First-principles data

r2SCAN predicts that wurtzite InSb (remark: without LO-TO splitting) has a highest-frequency Γ mode without LO–TO splitting of 175 cm⁻¹. Measurements on InSb (zinc blende, F-43m) find a highest zone-centre phonon of 180 cm⁻¹ (Raman spectroscopy).
PBEsol gives Nb3Rh2Pt [P4/mmm, no. 123] (remark: without LO-TO splitting) a highest-frequency Γ mode without LO–TO splitting of 222 cm⁻¹.
PET-MAD-S 1.6 (machine-learned potential) predicts that ordered V2Ga0.5Al0.5N [P-6m2, no. 187] (remark: without LO-TO splitting) has a highest-frequency Γ mode without LO–TO splitting of 570 cm⁻¹.
r2SCAN predicts that 2H-YCuO2 (+0.8% [0001] uniaxial strain) (remark: without LO-TO splitting) has a highest-frequency Γ mode without LO–TO splitting of 723 cm⁻¹.
r2SCAN predicts that ordered InP0.25As0.75 [Amm2, no. 38] (remark: without LO-TO splitting) has a highest-frequency Γ mode without LO–TO splitting of 299 cm⁻¹.
PBEsol gives Rb2BeO2 [I4/mmm] (remark: without LO-TO splitting) a highest-frequency Γ mode without LO–TO splitting of 1431 cm⁻¹.
PBEsol gives TaPt [Pmma, no. 51] (remark: without LO-TO splitting) a highest-frequency Γ mode without LO–TO splitting of 181 cm⁻¹.
r2SCAN predicts that CaCrMnP2 [I-4m2, no. 119] (remark: doubtful: it relaxed to a cell whose proportions differ from the given one's by over 8%; without LO-TO splitting) has a highest-frequency Γ mode without LO–TO splitting of 384 cm⁻¹.
rVV10 predicts that CaMgBiI [R-3m, no. 166] (remark: without LO-TO splitting) has a highest-frequency Γ mode without LO–TO splitting of 235 cm⁻¹.
r2SCAN gives RbLiBr2 [R-3m] (remark: without LO-TO splitting) a highest-frequency Γ mode without LO–TO splitting of 245 cm⁻¹.
PBEsol predicts that CsIrTe2 [P63/mmc] (remark: without LO-TO splitting) has a highest-frequency Γ mode without LO–TO splitting of 177 cm⁻¹.
PBEsol gives Sr2RuGa [R3m, no. 160] (at 4.5 gigapascals) (remark: without LO-TO splitting) a highest-frequency Γ mode without LO–TO splitting of 269 cm⁻¹.
HSE06 predicts that PdNiBi [P-62m] (remark: without LO-TO splitting) has a highest-frequency Γ mode without LO–TO splitting of 238 cm⁻¹.
rVV10 gives NS2O [P-1, no. 2] (at 2 gigapascals) (remark: without LO-TO splitting) a highest-frequency Γ mode without LO–TO splitting of 1099 cm⁻¹.
HSE06 predicts that MgTiCu4 [F-43m] (remark: without LO-TO splitting) has a highest-frequency Γ mode without LO–TO splitting of 324 cm⁻¹.
MACE-MPA-0+D3(BJ) (machine-learned potential) predicts that TiSnPtSe6 [Cm] (remark: without LO-TO splitting) has a highest-frequency Γ mode without LO–TO splitting of 237 cm⁻¹.